Calculated properties

NaBiS₂ [Fdd2, No. 43] by WC -> calculated smallest direct gap 1.277 eV; vs expt.: NaBiS2 (alloy, Fm-3m): band gap 1.4 eV (nanostructure, optical absorption)